In the lab, ZnIn2Se4 (I-4) shows a volume of 26.60 Å³/atom (diffraction). At the SevenNet-l3i5 (machine-learned potential) level, zinc indium selenide (ZnIn2Se4) in No. 227 shows a V/N of 25.8 Å3/atom.